Computed values

* TiTaCu2 (space group P-6m2, no. 187): EAM (force field) mean atomic volume 14.7 Å^3/atom
* rutile SnO2 (space group P42/mnm), -2% biaxial strain in the (001) plane: CHGNet 0.3.0 (machine-learned potential) mean atomic volume 12.3 Å^3/atom; vs experiment: unstrained SnO2 (P42/mnm): volume = 11.92 Å³/atom (diffraction)
* BaPb2As2 (space group P-3m1): DFT-PBE mean atomic volume 33.8 Å^3/atom
* B1 strontium monoxide: PBE+D3(BJ) mean atomic volume 17.2 Å^3/atom; vs experiment: volume = 17.01 Å³/atom (diffraction)
* cubic ceric oxide: DFT-r2SCAN mean atomic volume 13.4 Å^3/atom; vs experiment: volume = 13.20 Å³/atom (diffraction)
* hcp Mg (space group P63/mmc): PBE+D3 mean atomic volume 22.0 Å^3/atom; vs experiment: volume = 23.24 Å³/atom (diffraction)
* ordered Sn0.25Si0.75 (space group P3m1, no. 156): GFN1-xTB (tight binding) mean atomic volume 24.1 Å^3/atom
* rock-salt lead monosulfide, under 1.5 GPa: DFT-PBE mean atomic volume 26.3 Å^3/atom; vs experiment: PbS (Fm-3m) at ambient pressure: volume = 26.06 Å³/atom (250 K, diffraction)
* Ni2Ga3 (space group P-3m1, no. 164): DFT-PBE mean atomic volume 14.2 Å^3/atom; vs experiment: volume = 13.89 Å³/atom (diffraction)
* Mo3Cu (space group Pm-3m): DFT-PBEsol mean atomic volume 14.3 Å^3/atom
* half-Heusler titanium cobalt antimonide, under 4 GPa: DFT-PBEsol mean atomic volume 16.0 Å^3/atom
* cubic columbium carbide: RPBE mean atomic volume 11.4 Å^3/atom; vs experiment: volume = 11.16 Å³/atom (diffraction)
* rock-salt barium monoselenide (space group Fm-3m, no. 225), ε_[110] = -1%, uniaxial: PET-MAD-S 1.6 (machine-learned potential) mean atomic volume 36.4 Å^3/atom; vs experiment: unstrained BaSe (Fm-3m): volume = 35.94 Å³/atom (diffraction)
* lanthanum sulfochloride (LaSCl) (space group P4/nmm, no. 129): optB88-vdW mean atomic volume 24.2 Å^3/atom; vs experiment: LaSCl (Pbcm): volume = 28.01 Å³/atom (diffraction)
* AgCuAl2 (space group P3m1): EAM (force field) (remark: doubtful: it relaxed to a cell whose proportions differ from the given one's by over 8%) mean atomic volume 15.7 Å^3/atom
* 2H-SiC (space group P63mc), -0.8% biaxial strain in the (0001) plane: Tersoff (force field) mean atomic volume 10.2 Å^3/atom; vs experiment: unstrained SiC (P63mc): volume = 10.34 Å³/atom (diffraction)
* ordered W0.5Mo0.5N (space group P-6m2, no. 187): DFT-PBEsol mean atomic volume 9.9 Å^3/atom
* Janus SnSSe (space group P3m1, no. 156): PBEsol+D3(BJ) mean atomic volume 22.5 Å^3/atom
* gamma-titanium monoaluminide (space group P4/mmm, no. 123), superlattice with a 1 + 1 repeat: DFT-PBEsol mean atomic volume 15.8 Å^3/atom
* InAlN2 (space group R3m): DFT (LDA) mean atomic volume 12.6 Å^3/atom
* GeC (space group R-3m), +1.2% uniaxial strain along [0001]: GFN1-xTB (tight binding) mean atomic volume 13.0 Å^3/atom
* hcp La (space group P63/mmc): DFT (LDA) mean atomic volume 32.8 Å^3/atom; vs experiment: La (Fm-3m): volume = 37.30 Å³/atom (diffraction)
* K (space group Im-3m): DFT-r2SCAN mean atomic volume 76.5 Å^3/atom; vs experiment: volume = 75.62 Å³/atom (diffraction)
* AlBN2 (space group P-4m2): optB88-vdW mean atomic volume 8.2 Å^3/atom
* Ba2InSbO6 (space group Fm-3m): DFT-r2SCAN mean atomic volume 14.3 Å^3/atom
* anatase (titanium(IV) oxide), under 1.5 GPa: DFT (LDA) mean atomic volume 10.9 Å^3/atom; vs experiment: TiO2 (I41/amd) at ambient pressure: volume = 11.35 Å³/atom (298 K, diffraction)
* fcc Ca (space group Fm-3m), -3% biaxial strain in the (001) plane: DFT-PBEsol mean atomic volume 39.5 Å^3/atom; vs experiment: unstrained Ca (Fm-3m): volume = 43.93 Å³/atom (298 K, diffraction)
* ordered Mg0.5Hg0.5S (space group P-4m2, no. 115), ε_biax = -1% in the (001) plane: DFT (LDA) mean atomic volume 23.0 Å^3/atom
* cadmium monoxide (CdO) (space group Fm-3m, no. 225), ε_[111] = +1.6%, uniaxial: DFT-PBEsol mean atomic volume 13.0 Å^3/atom; vs experiment: unstrained CdO (Fm-3m): volume = 12.94 Å³/atom (diffraction)
* fcc zirconium: DFT-PBEsol mean atomic volume 22.2 Å^3/atom; vs experiment: Zr (Im-3m): volume = 23.72 Å³/atom (diffraction)
* TiAl2 (space group Cmcm, no. 63): PET-OMAD-S (machine-learned potential) mean atomic volume 15.8 Å^3/atom; vs experiment: TiAl2 (Cmmm): volume = 16.09 Å³/atom (diffraction)
* ZnO (space group F-43m), +3% biaxial strain in the (111) plane: DFT-PBEsol mean atomic volume 12.2 Å^3/atom; vs experiment: unstrained ZnO (P63mc): volume = 11.90 Å³/atom (298 K, diffraction)